{"compound": "Ni3Sn-type lanthanum trialuminide", "space_group": "P6_3/mmc, No. 194", "method": "vdW-DF-cx", "length of lattice vector a [Å]": 6.635, "lattice parameter c [Å]": 4.598, "measured": "a = 6.662, c = 4.609 Å (hexagonal, Mg3Cd type)"}
{"compound": "C14 HfAl2", "space_group": "P63/mmc", "method": "BEEF-vdW", "length of lattice vector a [Å]": 5.247, "lattice parameter c [Å]": 8.688, "measured": "a = 5.244 Å (MgZn2 type (C14))"}
{"compound": "Pb7O4(BO3)Br3", "space_group": "C2/c, No. 15", "method": "revPBE", "remark": "it relaxed far from the starting structure", "length of lattice vector a [Å]": 17.499, "lattice parameter b [Å]": 9.216, "lattice parameter c [Å]": 22.792, "β angle [degrees]": 99.15}
{"compound": "beryl (Be3Al2Si6O18)", "method": "r²SCAN+D3", "length of lattice vector a [Å]": 9.200, "lattice parameter c [Å]": 9.193, "measured": "a = 9.21, c = 9.17 Å (beryl, alkali-free natural beryl)"}
{"compound": "InGaO3 II", "method": "HSE06+D3", "length of lattice vector a [Å]": 3.297, "lattice parameter c [Å]": 11.964, "measured": "a = 3.31, c = 12.039 Å (database record of J. Inorg. Nucl. Chem. 30)"}
{"compound": "Li2In2SiSe6", "space_group": "Cc, No. 9", "method": "LAK", "length of lattice vector a [Å]": 12.944, "lattice parameter b [Å]": 7.523, "lattice parameter c [Å]": 12.903, "β angle [degrees]": 109.87, "measured": "a = 12.621, b = 7.379, c = 12.58 Å (single crystal, 296 K, single-crystal diffraction, on the paper's own axes)"}
{"compound": "RbCuZrSe3", "space_group": "Cmcm, No. 63", "method": "vdW-DF-cx", "length of lattice vector a [Å]": 3.869, "lattice parameter b [Å]": 15.084, "lattice parameter c [Å]": 10.119, "measured": "a = 3.895 Å (single crystal, 293 K, single-crystal X-ray diffraction, on the paper's own axes)"}
{"compound": "BaSm2Ti4O12", "space_group": "Pm, No. 6", "method": "PBE+D3", "length of lattice vector a [Å]": 12.190, "lattice parameter b [Å]": 7.622, "lattice parameter c [Å]": 22.491, "β angle [degrees]": 90.36}
{"compound": "Ag4V2O7 (silver pyrovanadate)", "space_group": "Pbca, No. 61", "method": "LDA", "remark": "it relaxed far from the starting structure", "length of lattice vector a [Å]": 11.072, "lattice parameter b [Å]": 12.906, "lattice parameter c [Å]": 18.531}
{"compound": "Cs4Ge(P2Se6)2", "space_group": "Pca2_1, No. 29", "method": "r²SCANh", "length of lattice vector a [Å]": 14.826, "lattice parameter b [Å]": 7.763, "lattice parameter c [Å]": 24.975, "measured": "a = 14.327, b = 7.62, c = 24.63 Å (293 K, diffraction, on the paper's own axes)"}
{"compound": "beta-NbPt3", "method": "OFR2", "length of lattice vector a [Å]": 4.880, "lattice parameter b [Å]": 5.548, "lattice parameter c [Å]": 9.304, "β angle [degrees]": 100.68, "measured": "b = 5.537 Å (on the paper's own axes)"}
{"compound": "ErCl3 (erbium(III) chloride)", "space_group": "C2/m, No. 12", "method": "vdW-DF2", "length of lattice vector a [Å]": 6.941, "lattice parameter b [Å]": 11.969, "lattice parameter c [Å]": 6.457, "β angle [degrees]": 111.01}
{"compound": "ScPd", "space_group": "Pm-3m, No. 221", "method": "MS2", "length of lattice vector a [Å]": 3.288, "measured": "a = 3.283 Å (CsCl type)"}
{"compound": "LuIr2", "space_group": "Fd-3m", "method": "BLYP", "length of lattice vector a [Å]": 7.624, "measured": "a = 7.453 Å (diffraction)"}
{"compound": "Cs3Bi2I6Cl3", "space_group": "P-3m1", "method": "revPBE", "remark": "it relaxed far from the starting structure", "length of lattice vector a [Å]": 8.651, "lattice parameter c [Å]": 11.462, "measured": "a = 8.244, c = 10.034 Å (trigonal layered <111> halide perovskite, 300 K, synchrotron powder XRD refinement)"}
{"compound": "Cs2CrO4 (caesium chromate)", "space_group": "Pnma, No. 62", "method": "RPBE", "length of lattice vector a [Å]": 8.878, "lattice parameter b [Å]": 6.632, "lattice parameter c [Å]": 11.948, "measured": "a = 8.363, b = 6.226, c = 11.135 Å (diffraction, on the paper's own axes)"}
{"compound": "Be4B (tetraberyllium boride)", "space_group": "P4/nmm, No. 129", "method": "revPBE", "length of lattice vector a [Å]": 3.370, "lattice parameter c [Å]": 7.050, "measured": "a = 3.38, c = 7.06 Å (295 K)"}
{"compound": "CdCl2-type nickel diiodide", "method": "LAK", "length of lattice vector a [Å]": 4.048, "lattice parameter c [Å]": 20.628, "measured": "a = 3.922, c = 19.808 Å (rhombohedral R-3m layered, 300 K, hexagonal setting, neutron diffraction)"}
{"compound": "double perovskite Cs2TlAgBr6", "method": "r²SCAN-L", "length of lattice vector a [Å]": 11.170, "measured": "a = 11.08 Å"}
{"compound": "chalcopyrite cadmium silicon diarsenide", "method": "PBE", "length of lattice vector a [Å]": 5.967, "lattice parameter c [Å]": 11.079, "measured": "a = 5.885, c = 10.881 Å (experimental value quoted from earlier work)"}
{"compound": "1T-titanium(IV) telluride", "method": "r²SCAN+rVV10", "length of lattice vector a [Å]": 3.780, "lattice parameter c [Å]": 6.622, "measured": "a = 3.77, c = 6.49 Å (hexagonal)"}
{"compound": "orthorhombic SrPbO3", "space_group": "Pnma", "method": "revPBE", "length of lattice vector a [Å]": 6.145, "lattice parameter b [Å]": 8.537, "lattice parameter c [Å]": 5.994, "measured": "a = 5.952 Å (14 K, powder XRD, on the paper's own axes)"}
{"compound": "La3Ni", "space_group": "Pnma, No. 62", "method": "r²SCANh", "length of lattice vector a [Å]": 7.142, "lattice parameter b [Å]": 10.494, "lattice parameter c [Å]": 6.689}
{"compound": "K2CrO4 (potassium chromate(VI))", "space_group": "Pnma, No. 62", "method": "r2SCAN", "length of lattice vector a [Å]": 7.628, "lattice parameter b [Å]": 5.853, "lattice parameter c [Å]": 10.342, "measured": "a = 7.663, b = 5.922, c = 10.388 Å (diffraction, on the paper's own axes)"}
{"compound": "defect chalcopyrite zinc selenogallate", "space_group": "I-4, No. 82", "method": "r²SCAN+D4", "length of lattice vector a [Å]": 5.535, "lattice parameter c [Å]": 10.873, "measured": "a = 5.496, c = 10.99 Å (defect chalcopyrite, 298 K, structure uncertain)"}
{"compound": "CeMoO4Cl", "space_group": "Pc, No. 7", "method": "SCAN", "length of lattice vector a [Å]": 9.566, "lattice parameter b [Å]": 5.823, "lattice parameter c [Å]": 7.841, "β angle [degrees]": 90.12}
{"compound": "CsTi3Bi5", "space_group": "P6/mmm", "method": "LAK", "length of lattice vector a [Å]": 5.924, "lattice parameter c [Å]": 9.882}
{"compound": "Lu2O3 (lutetium(III) oxide)", "space_group": "Ia-3, No. 206", "method": "optB86b-vdW", "length of lattice vector a [Å]": 10.382, "measured": "a = 10.39 Å (D5_3 (bixbyite type), diffraction)"}
{"compound": "Zn3In2S6", "space_group": "P3m1, No. 156", "method": "r²SCAN+rVV10", "length of lattice vector a [Å]": 3.859, "lattice parameter c [Å]": 18.157, "measured": "a = 3.87, c = 18.9 Å (X-ray diffraction)"}
{"compound": "Cu3PS4 (copper(I) tetrathiophosphate)", "space_group": "Pmn2_1, No. 31", "method": "rVV10", "length of lattice vector a [Å]": 7.327, "lattice parameter b [Å]": 6.386, "lattice parameter c [Å]": 6.129, "measured": "a = 7.289, b = 6.334, c = 6.083 Å (single crystal, 296 K, single-crystal XRD, on the paper's own axes)"}
{"compound": "Pr3Ga3Ge2O10S3", "space_group": "P-62c, No. 190", "method": "optB86b-vdW", "length of lattice vector a [Å]": 10.106, "lattice parameter c [Å]": 7.404}
{"compound": "perovskite KCuF3", "space_group": "I4/mcm", "method": "AM05", "length of lattice vector a [Å]": 5.870, "lattice parameter c [Å]": 7.840, "measured": "a = 5.855, c = 7.846 Å (tetragonal perovskite, 295 K)"}